{"compound": "VInC2", "space_group": "R3m", "method": "rSCAN", "computed minimum vertical band gap [eV]": 1.365}
{"compound": "GeSb2SeTe3", "system": "two-dimensional structure, in-plane εxx = εyy = +2%", "method": "PBEsol", "remark": "doubtful", "EA [eV]": 4.25}
{"compound": "NiVHf2", "space_group": "P4/mmm", "method": "PBEsol", "enthalpy of formation [eV atom⁻¹]": -0.17}
{"compound": "TiWO5", "space_group": "I4mm", "system": "on the lattice of SnWO5", "method": "PW91", "remark": "doubtful", "average electron effective mass [m₀]": 0.40}
{"compound": "wurtzite boron nitride", "method": "GFN1-xTB (tight binding)", "second-order elastic constant C33 [GPa]": 1041, "second-order elastic constant C44 [GPa]": 308.7}
{"compound": "TiSiC2", "space_group": "P3m1", "system": "+1.6% biaxial strain parallel to (11-20)", "method": "PBEsol", "remark": "without LO-TO splitting", "ω_max(Γ) [cm⁻¹]": 707}
{"compound": "Ta3HfSi4", "space_group": "Pmma", "system": "external pressure of 1.5 GPa", "method": "LDA", "d_max from Hf to its first coordination shell [Å]": 3.011, "relative volume variation [%]": -0.873}
{"compound": "Pt3Co3Fe2", "space_group": "P-4m2", "system": "uniaxial strain ε = -2.4% along [001]", "method": "EAM (force field)", "mean atomic volume [A^3/atom]": 12.3}
{"compound": "GeSi2O6", "space_group": "C222", "system": "external pressure of 6 GPa", "method": "PBE+D3(BJ)", "average electron effective mass [m₀]": 0.56}
{"compound": "fluorite-type cobalt disilicide", "space_group": "Fm-3m", "method": "PET-MAD-S 1.6 (machine-learned potential)", "mean atomic volume [A^3/atom]": 12.5, "measured": "volume 12.87 Å³/atom (diffraction)"}
{"compound": "NbLiBr3", "space_group": "P6_3/mmc", "method": "PBEsol", "enthalpy of formation [eV atom⁻¹]": -0.92}
{"compound": "GeSi3O8", "space_group": "C2/m", "system": "+1.5% biaxial strain in the (100) plane", "method": "PBEsol", "orientationally averaged effective hole mass (harmonic average) [m₀]": 1.264, "E_strain [meV/atom]": 5.861, "mean in-plane stress σ∥ (positive = tensile) [GPa]": 7.907}
{"compound": "MoNbN2", "space_group": "P6_3/mmc", "method": "PBEsol", "remark": "doubtful: it includes the strain energy of another functional's geometry", "enthalpy of formation [eV atom⁻¹]": -0.99}
{"compound": "Ge2SbScTe5", "space_group": "P3m1", "system": "+1.2% biaxial strain in the (0001) plane", "method": "rVV10", "cell parameter a [Å]": 4.318, "c lattice constant [Å]": 17.03, "calculated density [g/cm3]": 5.737, "mean nearest-neighbour distance [Å]": 2.964, "shortest Te–neighbor distance in the first coordination shell [Å]": 2.927, "d_max from Te to its first coordination shell [Å]": 3.180}
{"compound": "Tl2Cu2SSe3", "space_group": "C2", "method": "PET-OMat-S (machine-learned potential)", "isotropic shear modulus μ (Hill approximation) [GPa]": 17.97, "polycrystalline Young's modulus (Hill) [GPa]": 48.08}
{"compound": "molybdenum (Mo)", "system": "external pressure of 20 GPa", "method": "LDA", "mean atomic volume [A^3/atom]": 14.2, "measured": "Mo (Im-3m) at ambient pressure: volume 15.57 Å³/atom (diffraction)"}
{"compound": "PbSiGe2", "space_group": "P3m1", "system": "-1% biaxial strain parallel to (11-20)", "method": "r²SCAN+D3(BJ)", "DOS within ~0.2 eV of EF [states/eV per atom]": 0.151}
{"compound": "GaIn2As2Sb", "space_group": "P3m1", "method": "r2SCAN", "remark": "without LO-TO splitting", "ω_max(Γ) [cm⁻¹]": 244}
{"compound": "trimolybdenum phosphide (Mo3P)", "space_group": "I-42m", "method": "PBE", "DOS within ~0.4 eV of EF [states/eV per atom]": 0.713}
{"compound": "Mg2SnSiO6", "space_group": "R3", "method": "LAK", "computed band gap [eV]": 4.64}
{"compound": "NbAlPb2O6", "space_group": "P4/mmm", "method": "MACE-MPA-0 (machine-learned potential)", "mean atomic volume [A^3/atom]": 12.8}
{"compound": "Zr2PtCu", "space_group": "P4/mmm", "method": "r2SCAN", "remark": "doubtful: it includes the strain energy of another functional's geometry", "enthalpy of formation [eV atom⁻¹]": -0.58}
{"compound": "CuAl", "space_group": "R-3m", "system": "-1% biaxial strain parallel to (0001)", "method": "r2SCAN", "DOS within ~0.2 eV of EF [states/eV per atom]": 0.307, "⟨vF⟩ [10⁵ m/s]": 9.296}
{"compound": "In5P2As3", "space_group": "Imm2", "method": "GFN1-xTB (tight binding)", "elastic Debye temperature θD [K]": 208.7}
{"compound": "Ti3InN4", "space_group": "Pm-3m", "method": "PBEsol", "DOS within ~0.2 eV of EF [states/eV per atom]": 0.460}
{"compound": "InB5N6", "space_group": "R32", "method": "LDA", "computed minimum vertical band gap [eV]": 3.100}
{"compound": "SnGeBi4Se8", "system": "two-dimensional structure", "method": "r2SCAN", "remark": "doubtful: the k-points may have missed a band edge, or a crossing of bands", "IP [eV]": 5.90}
{"compound": "CaMgNb2P4", "space_group": "P4/mmm", "system": "on the lattice of CaMgTi2P4", "method": "PBEsol", "remark": "doubtful", "DOS within ~0.2 eV of EF [states/eV per atom]": 0.353}
{"compound": "ZnMgO2", "space_group": "Cm", "method": "PBE", "shortest interatomic distance involving Zn [Å]": 1.995}
{"compound": "8H-ZnS", "space_group": "P63mc", "system": "+1% biaxial strain in the (10-10) plane", "method": "PBEsol", "E_strain [meV/atom]": 1.445, "mean in-plane stress σ∥ (positive = tensile) [GPa]": 1.371}
{"compound": "Sr2YCo13B2", "space_group": "P6/mmm", "method": "PBE", "net magnetization [Bohr magnetons per atom]": 0.87}
{"compound": "ZrGe2SiO8", "space_group": "C2", "method": "PBEsol", "computed band gap [eV]": 4.42}